Simulation summary

At the GGA-PBEsol level, RbFe2Bi2 (I4/mmm) (spins alternating (110) planes) shows a volume per atom of 24.9 A^3/atom.
At the r²SCAN level, barium aluminum tin oxide (BaAl₂SnO₆) (P4/mmm) shows a volume per atom of 10.7 A^3/atom.
At the DFT-LDA level, Ge₂SbGaTe₅ (P3m1) shows a volume per atom of 26.3 A^3/atom.
At the GGA-PBEsol level, Al₃P₂As (P3m1) (ε_[0001] = +1%, uniaxial) shows a volume per atom of 21.4 A^3/atom.
At the rigid-ion Morse (force field) level, GeO2 (P63/mmc) shows a volume per atom of 20.8 A^3/atom. In the lab, GeO2 (P42/mnm) shows a volume of 9.23 Å³/atom (diffraction).
According to rigid-ion Morse (force field), scandium orthoaluminate (ScAlO₃) (R32) ((10-10)-plane biaxial strain: -1.5%) has a volume per atom of 9.9 A^3/atom. As measured, unstrained ScAlO3 (Pnma) has a volume of 9.30 Å³/atom (293 K, diffraction).
At the PBE+U level, Cs4CuCrF8 (I4/mcm) shows a volume per atom of 20.6 A^3/atom.
At the GGA-PBEsol level, magnesium nickel sulfide (MgNi₄S₆) (R-3) shows a volume per atom of 14.2 A^3/atom.